DFT results

Calculations on substitutional Cl on the S site (Cl_S) (site 1 of 2) in Cu2CdSiS3Se (space group Cm) (substituted fraction x = 1/12) with SOGGA11 yield a calculated largest energy gap near the Fermi level of 0.515 eV and a calculated gap between the highest occupied and lowest unoccupied levels of 0.000 eV.
Calculations on 4H-tin disulfide with vdW-DF-C09 yield a calculated largest energy gap near the Fermi level of 1.289 eV and a calculated gap between the highest occupied and lowest unoccupied levels of 1.289 eV. Measurements on SnS2 (P63mc) find a band gap of 2.22 eV (4-layer polytype, optical absorption).
With PBEsol, we obtain for substitutional Sr on the Mg site (Sr_Mg) in magnesium tetraboride (space group Pnma) (substituted fraction x = 1/8) a calculated largest energy gap near the Fermi level of 0.306 eV and a calculated gap between the highest occupied and lowest unoccupied levels of 0.306 eV.
Calculations on ScIn3Al4N8 (space group P3m1) with HSE06 yield a calculated largest energy gap near the Fermi level of 1.878 eV and a calculated gap between the highest occupied and lowest unoccupied levels of 1.878 eV.
Calculations on substitutional Pb on the Cu site (Pb_Cu) in orthorhombic copper zinc silicon sulfide (substituted fraction x = 1/8) with HSE12s yield a calculated largest energy gap near the Fermi level of 1.677 eV, a calculated gap between the highest occupied and lowest unoccupied levels of 0.375 eV, a net spin magnetization integrated over the cell of 1 Bohr magnetons and a maximum local spin moment of 0.209 Bohr magnetons. Experimentally, undoped Cu2ZnSiS4 (orthorhombic, wurtzite-derived, Pmn21) has a band gap of 3.25 eV.
With HSE06, we obtain for calcium monophosphide (space group P-62m) a calculated largest energy gap near the Fermi level of 1.023 eV and a calculated gap between the highest occupied and lowest unoccupied levels of 1.023 eV.
Calculations on platinum pernitride (space group Pa-3) with HSE06 yield a calculated largest energy gap near the Fermi level of 2.478 eV and a calculated gap between the highest occupied and lowest unoccupied levels of 2.478 eV.
Calculations on substitutional Mg on the Zn site (Mg_Zn) (site 3 of 6) in zinc selenide (space group Cm) (substituted fraction x = 1/18) with PBEsol yield a calculated largest energy gap near the Fermi level of 1.299 eV and a calculated gap between the highest occupied and lowest unoccupied levels of 1.299 eV. In the lab, undoped ZnSe (F-43m) shows a band gap of 2.7 eV (bulk).